Computed values

When Al4AsN3 (space group Cm, #8) is calculated with vdW-DF2, the density of electronic states g(E) within roughly 0.2 eV on either side of the Fermi level is 0.031 states/eV per atom.

We ran r2SCAN+rVV10 on iron monoboride (FeB) (space group P-6m2, #187) (uniaxial strain ε = -0.75% along [1-100]) and found that its average volume per atom is 7.9 Å3/atom. When unstrained FeB (Pnma) is measured, the volume is 8.23 Å³/atom (300 K, diffraction).

When CaFO (space group C2/m, #12) is calculated with SevenNet-0 (machine-learned potential), the lowest Γ-point phonon frequency excluding acoustic modes (imaginary reported as negative) is 130.3 cm^-1.

We ran MACE-MPA-0 (machine-learned potential) on Co3Mn2Ni3Pt4 (space group P2/m, #10) and found that its incompressibility is 197 GPa.

We ran MACE-MPA-0 (machine-learned potential) on AlKO6PbSn (space group R3, #146) and found that its lowest Γ-point phonon frequency excluding acoustic modes (imaginary reported as negative) is 121.3 cm^-1.

When downeyite (selenious anhydride) is calculated with BLYP+D3, the calculated band gap Eg is 3.31 eV.

We ran SCC-DFTB (tight binding) on body-centered cubic metallic silver (P = 10 GPa) and found that its density of electronic states g(E) within roughly 0.2 eV on either side of the Fermi level is 0.331 states/eV per atom and its Fermi velocity averaged over the Fermi surface is 11.82 10⁵ m/s.

We ran PBEsol on Cs3GaO6Tl2 (space group C2/m, #12) ((010) plane strained biaxially by +1.5%, remaining dimensions unchanged) and found that its electron band mass is 0.27 mₑ.

When KAu2P (space group I-42d) (-0.75% biaxial strain in the (001) plane) is calculated with r²SCAN, the strain along the (001) plane normal is 0.555 %.

When monoclinic bismuth manganese trioxide (space group C2/c, #15) (antiferromagnetic order between adjacent (100) planes) is calculated with HSE06, the largest local magnetic moment (spin contribution) is 4.527 μ_B. In experiments on BiMnO3 (monoclinic perovskite, C2), the ordered moment is 3.2 μB (for Mn, 20 K, neutron powder diffraction).

We ran MACE-MPA-0 (machine-learned potential) on Al2Ga5P3Sb4 (space group R3m, #160) (remark: without LO-TO splitting) and found that its highest-frequency Γ mode without LO–TO splitting is 407 cm^-1.

When CsSeTl (space group P4/nmm, #129) is calculated with SCAN, the absorption edge at α = 10 μm⁻¹ is 2.637 eV, the optical reflectance for 589 nm light is 24.76 %, the RI at 589 nm is 2.955, the extinction coefficient κ (λ = 589 nm) is 0.262, the RI at 193 nm is 1.212 and the extinction coefficient κ (λ = 193 nm) is 0.795.

We ran r²SCAN on Cd4Hf3O12Sn (space group P-1, #2) (uniaxial strain ε = -1.5% along [001]) and found that its longest O bond length in the first coordination shell is 2.421 Å and its strain averaged over the two transverse directions is 0.386 %.

When MoN4TiV2 (space group P-6m2, #187) is calculated with HSE06, the density of electronic states g(E) within roughly 0.2 eV on either side of the Fermi level is 0.377 states/eV per atom, the VRH shear modulus G is 219.1 GPa, the Hill Young's modulus EH is 544.3 GPa, the C11 is 580.1 GPa, the C12 is 233.8 GPa and the C13 is 184.5 GPa.

When BaMn2PSb (space group I4mm) (no spin) is calculated with PBEsol, the density of electronic states g(E) within roughly 0.4 eV on either side of the Fermi level is 1.247 states/eV per atom and the energy relative to the FM-initialized state is 212.9 meV per Mn atom.

When PaRu2In (space group Fm-3m) (-0.8% biaxial strain in the (001) plane) is calculated with PBEsol, the lowest Γ-point phonon frequency excluding acoustic modes (imaginary reported as negative) is 99.25 cm^-1.

We ran HSE12s on CuMg4Pd3 (space group Cmmm, #65) and found that its density of electronic states g(E) within roughly 0.4 eV on either side of the Fermi level is 0.295 states/eV per atom.

We ran MGGAC on MgNi2Te3 (space group P6322) (-0.8% biaxial strain in the (0001) plane) and found that its calculated band gap Eg is 0.00 eV.

When BeGe2N4Zn (space group Ama2, #40) is calculated with PBEsol (remark: doubtful: it relaxed to a cell whose proportions differ from the given one's by over 8%), the relative energy vs. I-4 ordering is 65.04 meV atom⁻¹.

We ran r²SCAN on C14H14Cl2N2OZn (space group P-1, #2) (P = 1 GPa) and found that its calculated smallest valence-to-conduction band gap at the same k-point is 2.008 eV.

We ran mBEEF on Ag2CoSiTe4 (space group I-42m, #121) (+0.8% biaxial strain parallel to (001)) and found that its total magnetic moment per atom is 0.37 μ_B/atom.

When zinc selenate (ZnSeO4) (space group I4_1/a, #88) (uniaxial strain ε = +1.5% along [100]) is calculated with TM, the calculated smallest valence-to-conduction band gap at the same k-point is 2.539 eV.

We ran r2SCAN+rVV10 on CdF6Pb (space group R-3, #148) (P = 6 GPa) and found that its calculated band gap Eg is 3.04 eV.

When AgGeRh2 (space group Fm-3m, #225) is calculated with r²SCAN, the density of electronic states g(E) within roughly 0.2 eV on either side of the Fermi level is 0.390 states/eV per atom, the Fermi velocity averaged over the Fermi surface is 5.228 10⁵ m/s, the VRH shear modulus G is 25.09 GPa, the Hill Young's modulus EH is 72.24 GPa, the C11 is 255.3 GPa and the C12 is 170.5 GPa.

When P6Sr (space group Fddd, #70) is calculated with SCAN+rVV10, the E_form is -0.17 eV atom⁻¹.

We ran r2SCAN+D3(BJ) on HfS8Sn2Zr (space group P2/m, #10) (applied [100]–[010] shear of +6.75%) and found that its strain energy is 13.92 meV atom⁻¹ and its shear stress τ is 2.876 GPa.

We ran r²SCAN on CoCu5Ni2 (space group C2/m, #12) and found that its mass per unit volume is 9.173 g cm⁻³, its average nearest-neighbor distance ⟨dNN⟩ is 2.475 Å, its a-axis length is 8.028 Å, its b lattice parameter is 3.535 Å, its cell parameter along the c axis is 6.997 Å and its ∠(a, c) of the conventional cell is 115.7 degrees.

We ran PET-MAD-S 1.6 (machine-learned potential) on Mg3Ti5 (space group Cmmm, #65) and found that its average volume per atom is 18.5 Å3/atom.

When Al2C2Ta (space group C2/c, #15) is calculated with PET-OMat-S (machine-learned potential), the lowest Γ-point phonon frequency excluding acoustic modes (imaginary reported as negative) is 63.46 cm^-1.

When Br2Cr2OS (space group Pmmn, #59) (P = 1.5 GPa) is calculated with TM, the total magnetic moment per atom is 1.00 μ_B/atom.

When silver thioaluminate (AgAlS2) (space group Pna2_1, #33) (uniaxial strain ε = +1.5% along [001]) is calculated with r²SCAN (remark: doubtful), the hole effective mass mh* harmonically averaged over directions is 1.002 mₑ.

When cesium metaniobate (CsNbO3) (space group R3m, #160) is calculated with r²SCAN, the E_form is -2.56 eV atom⁻¹.